Simulation summary

## SrGeAs2O8 [C2/m]
CAM-B3LYP results
Debye temperature from elastic constants: 464.4 K

## ordered PbS0.75Te0.25 [R3m]
DFT-r2SCAN results
computed E_gap: 1.31 eV

## SrCaNH [R3m]
DSH results
computed Eg^dir: 3.505 eV

## C15 NbCr2
DFT-HSE06 results
lowest Γ-point phonon frequency excluding acoustic modes (imaginary reported as negative): 201.5 cm-1

## NiAgCu2 intermetallic [P2/m]
DFT-r2SCAN results
electron-phonon coupling parameter: 0.114
electron mean free path (EMFP) at room temperature: 25.95 nm

## barium selenide (BaSe3) [C2/m]
DFT-PBEsol results
lowest Γ-point phonon frequency excluding acoustic modes (imaginary reported as negative): -161.7 cm-1

## CrB-type ScSi, ε_[010] = -2%, uniaxial
CHGNet 0.3.0 (machine-learned potential) results
cell volume per atom: 18.2 A^3/atom

## ordered Pb2SnSe0.5S0.5Te2 [C2]
AM05 results
formation enthalpy: -0.37 eV/atom

## rubidium gold iodide (RbAuI2) [P6_3/mmc]
DFT-PBEsol results
cell volume per atom: 59.5 A^3/atom

## CaLaNiCu intermetallic [Amm2]
r²SCAN+rVV10 results
formation enthalpy: -0.14 eV/atom

## yttrium molybdenum oxide (YMoO4) [C2/c]
MACE-MPA-0 (machine-learned potential) results
cell volume per atom: 12.7 A^3/atom

## β-Si3N4 [P63/m], -0.75% uniaxial strain along [11-20]
MS1 results
cell volume per atom: 10.4 A^3/atom
observed: unstrained Si3N4 (P63/m): volume 10.42 Å³/atom (diffraction)